* monoclinic NaYBr<sub>4</sub> (P2/c, No. 13): an estimate of Ce³⁺'s light (r²SCAN+U ΔSCF and a learned potential's force constants, scaled to measurement) estimated E<sub>em</sub> (Ce³⁺, 5d→4f) 3.40 eV
* Ba4SrH4(CN2)3 (P4/mbm): an estimate of Ce³⁺'s light (PBEsol ΔSCF and a learned potential's force constants, scaled to measurement) estimated E<sub>em</sub> (Ce³⁺, 5d→4f) 1.41 eV
* tetragonal BaMg<sub>2</sub>Ga<sub>2</sub>N<sub>4</sub> (P4/m, No. 83): an estimate of Ce³⁺'s light (r²SCAN+U ΔSCF and a learned potential's force constants, scaled to measurement) estimated E<sub>em</sub> (Ce³⁺, 5d→4f) 2.16 eV
* tetragonal BaY<sub>2</sub>AlO<sub>4</sub>N (I4/mcm, No. 140): an estimate of Ce³⁺'s light (PBEsol ΔSCF and a learned potential's force constants, scaled to measurement) estimated E<sub>em</sub> (Ce³⁺, 5d→4f) 1.70 eV
* orthorhombic LaAlBr<sub>6</sub> (Pnna, No. 52): an estimate of Ce³⁺'s light (PBEsol ΔSCF and a learned potential's force constants, scaled to measurement) estimated E<sub>em</sub> (Ce³⁺, 5d→4f) 3.34 eV
* trigonal Sr<sub>9</sub>Lu<sub>3</sub>ScGa<sub>2</sub>O<sub>18</sub> (P-3c1, No. 165): an estimate of Ce³⁺'s light (PBEsol ΔSCF and a learned potential's force constants, scaled to measurement) estimated E<sub>em</sub> (Ce³⁺, 5d→4f) 1.62 eV
* monoclinic Ba<sub>2</sub>Hf<sub>3</sub>O<sub>8</sub> (C2/m, No. 12): an estimate of Ce³⁺'s light (r²SCAN+U ΔSCF and a learned potential's force constants, scaled to measurement) estimated E<sub>em</sub> (Ce³⁺, 5d→4f) 3.49 eV
* orthorhombic Na<sub>2</sub>Gd<sub>2</sub>HfSi<sub>3</sub>O<sub>12</sub> (Ibca, No. 73), site: Gd1: an estimate of Ce³⁺'s light (r²SCAN+U ΔSCF and a learned potential's force constants, scaled to measurement) estimated E<sub>em</sub> (Ce³⁺, 5d→4f) 2.72 eV
* monoclinic Li<sub>4</sub>BaCa<sub>2</sub>Si<sub>2</sub>N<sub>6</sub> (C2/m, No. 12): an estimate of Ce³⁺'s light (r²SCAN+U ΔSCF and a learned potential's force constants, scaled to measurement) estimated E<sub>em</sub> (Ce³⁺, 5d→4f) 1.94 eV
* cubic Cs<sub>2</sub>BaCaH<sub>6</sub> (Fm-3m, No. 225): an estimate of Ce³⁺'s light (PBEsol ΔSCF and a learned potential's force constants, scaled to measurement) estimated E<sub>em</sub> (Ce³⁺, 5d→4f) 1.57 eV
* monoclinic YAl<sub>3</sub>O<sub>6</sub> (C2/c, No. 15): an estimate of Ce³⁺'s light (r²SCAN+U ΔSCF and a learned potential's force constants, scaled to measurement) estimated E<sub>em</sub> (Ce³⁺, 5d→4f) 3.07 eV
* tetragonal Cs<sub>7</sub>Ca<sub>2</sub>H<sub>11</sub> (I4/mmm, No. 139): an estimate of Ce³⁺'s light (r²SCAN+U ΔSCF and a learned potential's force constants, scaled to measurement) estimated E<sub>em</sub> (Ce³⁺, 5d→4f) 1.97 eV